Calculated properties

[GGA-PBEsol] BaSrTa2O6 (space group P4/mmm): near-Fermi-level density of states (DOS, window half-width ≈ 0.4 eV) = 0.242 states/eV per atom
[SevenNet-l3i5 (machine-learned potential)] CuPt-ordered In2AsSb(11-20) slab, slab thickness = 4.5 Å: surface energy γ = 0.29 J m-2
[LDA] Hf2ZrS5Te (space group Cm), two-dimensional (2D) nanosheet, 1L: work function Φ = 5.28 eV
[PBE0@PBE] SnHfO3, two-dimensional (2D) nanosheet: EA = 1.12 eV
[r²SCAN] PtNiSi2(010) slab (space group Pmc2_1), slab thickness = 11.7 Å (remark: doubtful: it includes the strain energy of another functional's geometry): surface energy γ = 2.19 J m-2
[GGA-PBE] Be3ZnSTeSe2 (space group Cm): average distance between Se and its 4 nearest neighbours = 2.325 angstrom, average distance between Te and its 4 nearest neighbours = 2.438 angstrom
[LDA] zinc-blende GaBi (space group F-43m), (110) surface, 8.9 Å film (remark: doubtful: it includes the strain energy of another functional's geometry): surface energy γ = 0.52 J m-2
[HSE06@PBE] WSSe, neutral missing Se atom (site 3 of 3) in a sheet, cell size N_atoms = 27 (remark: doubtful): valence band maximum below the vacuum level = 5.70 eV
[GGA-PBEsol] Nb2MoN3 (space group P-6m2), neutral Nb-on-Mo antisite, 24-atom cell: average nearest-neighbor outward relaxation at the defect site = 0.007 angstrom, maximum host-atom displacement = 0.010 angstrom
[GGA-PBEsol] TiTaAl2 (space group Pmmm): isotropic aggregate V_S = 3.141 km s⁻¹, θ_D^el = 413.3 K
[r²SCAN] In5P3Bi2(100) slab (space group I-4m2), slab thickness = 8.8 Å: EA = 4.06 eV
[LAK] NbReSi (space group P31m), neutral Si vacancy (6-fold site), 27-atom cell: near-Fermi-level density of states (DOS, window half-width ≈ 0.4 eV) = 0.338 states/eV per atom
[rev-vdW-DF2] NiPtO4 (space group P2/m): average spacing between neighboring layers = 4.219 angstrom
[PW91] NbW2Mo2 (space group Fmmm): density of states at the Fermi level = 0.486 states/eV per atom
[r²SCAN+D3(BJ)] GaAl2(100) slab (space group C2/m), slab thickness = 14.0 Å (remark: doubtful): near-Fermi-level density of states (DOS, window half-width ≈ 0.2 eV) = 0.353 states/eV per atom
[GGA-PBEsol] indium monotelluride (space group P-6m2), two-dimensional (2D) nanosheet, thickness of 3 layers: calculated lowest direct band-gap energy E_dir = 0.706 eV [measured: InTe (P63/mmc): band gap = 1.8 eV (film, 2 layers, scanning tunnelling spectroscopy)]
[r²SCAN] SrZn2Ag (space group P4/mmm), (110) surface, 4.9 Å film: near-Fermi-level density of states (DOS, window half-width ≈ 0.2 eV) = 0.478 states/eV per atom
[HSE06@PBE] InAlSe3 (space group R3c): calculated VBM–CBM gap = 0.99 eV
[PET-OMat-S (machine-learned potential)] HfCoNiSi2(100) slab (space group I-4m2), slab thickness = 3.7 Å: surface energy γ = 2.06 J m-2
[SevenNet-l3i5 (machine-learned potential)] LiPd7 (space group Fm-3m), Ga-for-Li substitution, on 1 of 4 sublattice sites: energy of substitution = -0.81 eV
[r²SCAN] NaCl-type strontium selenide(110) slab, slab thickness = 6.6 Å: calculated VBM–CBM gap = 1.55 eV [measured: bulk SrSe (NaCl structure, Fm-3m): band gap = 3.81 eV (2 K, indirect, X-Gamma)]
[GGA-PBE] In2Ga4PSb4As (space group Pm): formation enthalpy = -0.17 eV/atom
[GGA-PBEsol] SrSbBi (space group P4/nmm): near-Fermi-level density of states (DOS, window half-width ≈ 0.4 eV) = 0.410 states/eV per atom
[GGA-PBEsol] hexagonal-diamond germanium(11-20) slab (space group P6_3/mmc), hydrogen-terminated film, 8.0 Å thick: EA = 3.26 eV
[r²SCAN] cubic potassium hexabromoplatinate(IV) (space group Fm-3m), (111) facet, slab thickness = 12.2 Å: average distance from each atom to its closest neighbor = 2.713 angstrom, slab thickness between the outermost nuclei = 8.862 angstrom, min. internuclear distance = 2.483 angstrom
[GGA-PBEsol] Ti2AlC MAX phase(10-10) slab, slab thickness = 5.3 Å: work function Φ = 3.92 eV
[r²SCAN] TaNb3As2Sb2 (space group Pmm2), W-for-Nb substitution (next to 6 Sb), 8.33% W doping: unit-cell edge length a = 3.567 angstrom, unit-cell parameter b = 3.572 angstrom, c-axis length = 12.13 angstrom, ⟨d⟩ from the doped site to its 6 NNs = 2.727 angstrom, relative change in mean atomic volume = -0.546 %
[GGA-PBE] monoclinic aluminum niobate(001) slab, slab thickness = 6.2 Å: valence band maximum below the vacuum level = 6.89 eV
[GGA-PBE] WTiC2 (space group R-3m): near-Fermi-level density of states (DOS, window half-width ≈ 0.2 eV) = 0.310 states/eV per atom, ⟨v_F⟩ = 6.100 10⁵ m/s
[GGA-PBEsol] VGeSn (space group Fdd2): magnetization M = 0.21 μ_B/atom
[r²SCAN] ZrTiP2Cl2, Bi-for-Ti substitution in a sheet, on 1 of 6 sublattice sites: total spin moment m_s of the cell = 1 μB, largest single-site spin moment (m_max) = 0.090 μB
[r²SCAN+D3(BJ)] orthorhombic mercuric oxide, neutral missing O atom, 32-site supercell, μ_Hg at the Hg-rich limit: ΔE_f = 0.50 eV